With optB88-vdW, we obtain for Ba$_2$LaTaO$_6$ [C2/m, monoclinic] a mean atomic volume of 16.4 Å^3/atom. With vdW-DF3-opt2, we obtain for TaTiMoRh [P4mm] a mean atomic volume of 15.6 Å^3/atom. Calculations on A15 Mo$_3$Ga with SCAN yield a mean atomic volume of 14.9 Å^3/atom. In experiments on Mo3Ga (Pm-3n), the volume is 15.05 Å³/atom (35 K, diffraction). With SCAN+rVV10, we obtain for In$_4$PAs$_3$ [Amm2, orthorhombic] a mean atomic volume of 27.3 Å^3/atom. Calculations on EuZnSi [P6$_3$/mmc, hexagonal] with MS-PBEl yield a mean atomic volume of 21.7 Å^3/atom. When it is measured, the volume is 23.02 Å³/atom (diffraction). With rVV10, we obtain for Cu3Au-type VIr$_3$ a mean atomic volume of 14.4 Å^3/atom. Experimentally, VIr3 (Pm-3m) has a volume of 13.85 Å³/atom (diffraction). Calculations on Ti$_2$Ag [I4/mmm, tetragonal] (uniaxial [001] strain of -1.5%) with SevenNet-l3i5 (machine-learned potential) yield a mean atomic volume of 17.4 Å^3/atom. Calculations on Li$_2$SiN$_2$ [I4/mmm, tetragonal] with PET-OMat-S (machine-learned potential) yield a mean atomic volume of 14.1 Å^3/atom. Calculations on GaAl2P3 [Immm] with DFT-LDA yield a mean atomic volume of 15.9 Å^3/atom. With DFT (r2SCAN), we obtain for InGa2BSb3P [Cm] (+2% biaxial strain in the (010) plane) a mean atomic volume of 25.9 Å^3/atom. With hybrid DFT (HSE06), we obtain for Ga2At3 [I41/amd] (+1.5% biaxial strain in the (110) plane) a mean atomic volume of 38.3 Å^3/atom. Calculations on tetragonal scheelite BiVO$_4$ [I4$_1$/a, tetragonal] with DFT (r2SCAN) yield a mean atomic volume of 12.7 Å^3/atom. Experimentally, BiVO4 (Pbcn) has a volume of 13.51 Å³/atom (diffraction). With vdW-DF-cx, we obtain for K$_2$Na$_2$SSe [P4mm, tetragonal] a mean atomic volume of 27.6 Å^3/atom. Calculations on MgTiZnPt [F-43m] with r2SCAN+SOC yield a mean atomic volume of 15.5 Å^3/atom. Calculations on BaSrPdMg [R3m, rhombohedral] with DFT (PBEsol) yield a mean atomic volume of 36.5 Å^3/atom. With PBE0, we obtain for CsGeSb [P3m1, trigonal] a mean atomic volume of 36.0 Å^3/atom.